Computed values

Formula  Space group  System  Method  Remark  Result  observed
ordered Sn0.5Ge0.5  P6_3mc  under uniaxial strain of -2.4% in the [0001] direction  MACE-MPA-0 (machine-learned potential)  -  energy relative to the unstrained cell 5.322 meV/atom; uniaxial stress, positive in tension -2.536 GPa  -
TaGe  P6_3/mmc  -  PBE  -  bulk modulus 114 GPa  -
ordered KTa0.5Nb0.5O3  P4/mmm  +2% biaxial strain in (001), no Poisson relaxation  PET-OMat-S (machine-learned potential)  -  energy relative to the unstrained cell 14.10 meV/atom; mean in-plane stress, positive in tension 8.121 GPa  -
Zn2MgO3  P6_3mc  -  LAK  doubtful: it includes the strain energy of another functional's geometry  formation energy -2.18 eV per atom  -
anatase (TiO2)  -  under biaxial strain of -1% in the (100) plane  PBEsol  -  lattice constant c 9.457 Å; density 3.947 g/cm³; mean distance to the nearest neighbour 1.920 Å; shortest distance from Ti to its first shell of neighbours 1.911 Å; longest distance from Ti to its first shell of neighbours 1.994 Å; strain normal to the (100) plane 0.856 %  unstrained TiO2 (anatase, I41/amd): a = 3.784, c = 9.515 Å, density 3.877 g/cm³
Cu2InGaO4  Imm2  -  PBEsol  -  mean electron effective mass 0.46 electron masses  -
Ti2PbCaO6  Pmm2  -  PBEsol  -  calculated band gap 2.31 eV  -
ZnPbSSe  R3m  -  PBE  without LO-TO splitting  highest zone-center phonon frequency 279 cm⁻¹  -
Al2WB2  Imm2  -  HSE06  doubtful: the k-points may have missed a band edge, or a crossing of bands  calculated smallest direct gap 0.510 eV  -
cubic perovskite TiBaO3  -  under biaxial strain of +2.4% in the (111) plane  LDA  -  calculated smallest direct gap 1.538 eV  unstrained TiBaO3 (Pm-3m): band gap 3.41 eV (thermal gap from high-temperature equilibrium conductivity (above 600 C), conductivity minimum vs PO2)
Al4Te2SeS  P3m1  -  HSE06@PBE  -  calculated band gap 1.52 eV  -
Bi3Sb  Cm  -  PBE  -  lattice constant a 8.408 Å; lattice constant b 4.529 Å; lattice constant c 7.848 Å; density 8.741 g/cm³; mean distance to the nearest neighbour 3.047 Å; β of the conventional cell 107.9 °  -
Zr2Ag  I4/mmm  -  AM05  doubtful: it includes the strain energy of another functional's geometry  energy relative to the Cmmm structure -151.2 meV/atom  -
rutile-type MnF2  -  -  PET-OMat-S (machine-learned potential)  -  bulk modulus 81 GPa  bulk modulus 88.47 GPa (rutile, 300 K, isothermal, Hill average of single-crystal constants, pulse ultrasonic)
ZnIn2S4  I-4  -  r2SCAN+rVV10  -  calculated smallest direct gap 2.051 eV  ZnIn2S4 (hexagonal, P63mc): band gap 2.5 eV (powder, 300 K, UV-Vis diffuse reflectance)
Nb4CN3  C2/m  ordered variant in C2/m  PBE  -  density of states within about 0.4 eV of the Fermi level 0.332 states/eV per atom; energy relative to the Pmm2 order -3.030 meV/atom  -
InGaSeTe  P-3m1  -  PBE+D3(BJ)  -  volume 29.6 Å³ per atom  -
MgGeN2  R-3m  at the lattice parameters of MgSnN2  PBEsol  -  lowest optical phonon at the zone centre (negative if imaginary) 138.9 cm⁻¹  -
PtCo5Fe4  Cmmm  -  PBEsol  -  formation energy 0.07 eV per atom  -
ordered Zn0.25Cd0.75Te  P-43m  uniaxially strained by -3.6% along [110], zero transverse strain  HSE03  -  calculated band gap 1.69 eV  -
ordered Ge1.5Si1.5N4  Cc  -  PBE  -  shortest distance from Si to its first shell of neighbours 1.729 Å; longest distance from Si to its first shell of neighbours 1.777 Å  -
ordered PbZr0.5Ti0.5O3  P4/mmm  -  PBEsol  doubtful: it includes the strain energy of another functional's geometry  energy relative to the R3m structure 34.47 meV/atom  -
Ge2SbInSe5  P3m1  -  rVV10  -  volume 25.9 Å³ per atom  -
ordered Hg0.5Zn0.5S  P-3m1  -  HSE06  -  calculated band gap 1.50 eV  -
AlGe2TaO6  Fm-3m  -  PBEsol  doubtful  hole mass (harmonic mean over directions) 0.415 m_e  -
ordered Cd0.5Hg0.5S0.5Te0.5  P3m1  under biaxial strain of -1.5% in the (0001) plane  vdW-DF-C09  -  energy relative to the unstrained cell 2.953 meV/atom; mean in-plane stress, positive in tension -1.129 GPa  -
FeSi-type RuSi  -  under uniaxial strain of -3% in the [111] direction  PBE  -  lowest optical phonon at the zone centre (negative if imaginary) 160.0 cm⁻¹  -
VZrS4  P-3m1  under biaxial strain of +0.5% in the (0001) plane  PBE+D3(BJ)  -  lattice constant a 3.465 Å; lattice constant c 11.07 Å; density 3.900 g/cm³; mean distance to the nearest neighbour 2.464 Å; shortest distance from Zr to its first shell of neighbours 2.525 Å; longest distance from Zr to its first shell of neighbours 2.525 Å  -
AlYN2  P4/mmm  -  PBEsol  -  hole mass (harmonic mean over directions) 0.229 m_e  -
FeKO2  Fd-3m  -  PBEsol  not the ground state  formation energy -1.17 eV per atom  FeKO2 (Pbca): formation enthalpy -691 kJ/mol (298 K, thermochemical tables)
SnTe  Pnma  -  vdW-DF-cx  -  volume 31.8 Å³ per atom  SnTe (Fm-3m): volume 31.55 Å³/atom (diffraction)
ordered Zr0.5Ti0.5O2  Cmmm  under biaxial strain of +0.8% in the (100) plane  PBEsol  -  calculated smallest direct gap 2.216 eV  unstrained Zr0.5Ti0.5O2 (alloy, Pbcn): band gap 3.65 eV (diffuse reflectance at room temperature)